Computed values

Task: estimate the PET-OMat-S (machine-learned potential) result for a freestanding sheet of TaSSe (uniaxial Δa/a0 = +3% at fixed transverse dimensions, with a the shortest lattice vector) (remark: without LO-TO splitting).
Answer: highest-frequency Γ mode without LO–TO splitting 349 1/cm

Q: What does MACE-MPA-0 (machine-learned potential) give for MgHgZn2S4 in I-42m (remark: without LO-TO splitting)?
A: The highest-frequency Γ mode without LO–TO splitting is 333 1/cm.

Task: estimate the SevenNet-l3i5 (machine-learned potential) result for MgCd4STe4 in #119 (remark: without LO-TO splitting).
Answer: highest-frequency Γ mode without LO–TO splitting 240 1/cm

Task: estimate the MACE-MPA-0 (machine-learned potential) result for Cd2La3YO8 in #38 (remark: without LO-TO splitting).
Answer: highest-frequency Γ mode without LO–TO splitting 680 1/cm

Task: estimate the CHGNet 0.3.0+D3(BJ) (machine-learned potential) result for Cd2SeTe in #115 (uniaxial [100] strain of +3%) (remark: without LO-TO splitting).
Answer: highest-frequency Γ mode without LO–TO splitting 136 1/cm

Q: What does SevenNet-l3i5 (machine-learned potential) give for Be2Si2BiAs3 in C2 (remark: without LO-TO splitting)?
A: The highest-frequency Γ mode without LO–TO splitting is 484 1/cm.

Q: What does PET-MAD-S 1.6 (machine-learned potential) give for Y2SnN in #194 (remark: without LO-TO splitting)?
A: The highest-frequency Γ mode without LO–TO splitting is 360 1/cm.

Task: estimate the MACE-MPA-0 (machine-learned potential) result for dimagnesium iron hexahydride (Mg2FeH6) in #225 (+2.25% shear deformation between [110] and [001]) (remark: without LO-TO splitting).
Answer: highest-frequency Γ mode without LO–TO splitting 1911 1/cm
In the lab, unstrained Mg2FeH6 (Fm-3m) shows a highest zone-centre phonon of 1873 cm⁻¹ (Raman and inelastic neutron scattering).

Task: estimate the PBEsol result for La4Au3Ag in Pmm2 (remark: without LO-TO splitting).
Answer: highest-frequency Γ mode without LO–TO splitting 123 1/cm

Task: estimate the MACE-MPA-0 (machine-learned potential) result for Na2PdO3 in C2/m (remark: without LO-TO splitting).
Answer: highest-frequency Γ mode without LO–TO splitting 503 1/cm

Task: estimate the PET-OMat-S (machine-learned potential) result for NbRu5Al4 in #123 (remark: without LO-TO splitting).
Answer: highest-frequency Γ mode without LO–TO splitting 337 1/cm

Q: What does PET-MAD-S 1.6 (machine-learned potential) give for MgSiCl6 in #148 (remark: without LO-TO splitting)?
A: The highest-frequency Γ mode without LO–TO splitting is 387 1/cm.

Task: estimate the PET-MAD-S 1.6 (machine-learned potential) result for V5Pb in Cmmm (remark: without LO-TO splitting).
Answer: highest-frequency Γ mode without LO–TO splitting 302 1/cm

Q: What does rVV10 give for SbPOCl8 in #62 (1 GPa) (remark: without LO-TO splitting)?
A: The highest-frequency Γ mode without LO–TO splitting is 1086 1/cm.

Q: What does HSEsol give for Ba2AgMg4Al3 in #115 (remark: without LO-TO splitting)?
A: The highest-frequency Γ mode without LO–TO splitting is 289 1/cm.

Task: estimate the PBEsol result for RbCaLuF6 in #174 (remark: without LO-TO splitting).
Answer: highest-frequency Γ mode without LO–TO splitting 421 1/cm

Task: estimate the SevenNet-l3i5 (machine-learned potential) result for RbClF in #139 (remark: without LO-TO splitting).
Answer: highest-frequency Γ mode without LO–TO splitting 392 1/cm

Task: estimate the HSE06+D3 result for beta-KrF2 in P42/mnm (remark: without LO-TO splitting).
Answer: highest-frequency Γ mode without LO–TO splitting 552 1/cm

Task: estimate the MACE-MPA-0 (machine-learned potential) result for C15 ScCo2 (remark: without LO-TO splitting).
Answer: highest-frequency Γ mode without LO–TO splitting 299 1/cm

Task: estimate the r2SCAN result for uranium trisilicide (USi3) in #221 (ε_biax = +1% in the (001) plane) (remark: without LO-TO splitting).
Answer: highest-frequency Γ mode without LO–TO splitting 307 1/cm

Q: What does HISS give for Mo3Fe in #223 (remark: without LO-TO splitting)?
A: The highest-frequency Γ mode without LO–TO splitting is 284 1/cm.

Task: estimate the PBEsol result for lithium aluminum ditelluride (LiAlTe2) in #122 (using the LiGaTe2 cell parameters) (remark: without LO-TO splitting).
Answer: highest-frequency Γ mode without LO–TO splitting 339 1/cm

Task: estimate the LDA result for SnTe2 in P-3m1 (remark: without LO-TO splitting).
Answer: highest-frequency Γ mode without LO–TO splitting 147 1/cm

Task: estimate the PBEsol result for TiSSe in I212121 (remark: without LO-TO splitting).
Answer: highest-frequency Γ mode without LO–TO splitting 420 1/cm

Task: estimate the r²SCAN+D3(BJ) result for C8H8Br4 in #14 (2 GPa) (remark: without LO-TO splitting).
Answer: highest-frequency Γ mode without LO–TO splitting 3135 1/cm

Task: estimate the GFN1-xTB (tight binding) result for RuCu7 in #225 (remark: without LO-TO splitting).
Answer: highest-frequency Γ mode without LO–TO splitting 167 1/cm

Task: estimate the PET-OMat-S (machine-learned potential) result for La4Co4AlGa in #5 (remark: without LO-TO splitting).
Answer: highest-frequency Γ mode without LO–TO splitting 282 1/cm

Q: What does PET-OMat-S (machine-learned potential) give for LiNbFeSn in #216 (remark: without LO-TO splitting)?
A: The highest-frequency Γ mode without LO–TO splitting is 437 1/cm.

Q: What does HISS give for RhTi4Al5 in #123 (remark: without LO-TO splitting)?
A: The highest-frequency Γ mode without LO–TO splitting is 367 1/cm.

Q: What does PBEsol give for Sr2Pd3Ag4 in #69 (remark: without LO-TO splitting)?
A: The highest-frequency Γ mode without LO–TO splitting is 230 1/cm.

Task: estimate the rVV10 result for C52H32N6 in #2 (remark: without LO-TO splitting).
Answer: highest-frequency Γ mode without LO–TO splitting 3149 1/cm

Q: What does PBEsol give for MgAu2SiS4 in #121 (remark: without LO-TO splitting)?
A: The highest-frequency Γ mode without LO–TO splitting is 475 1/cm.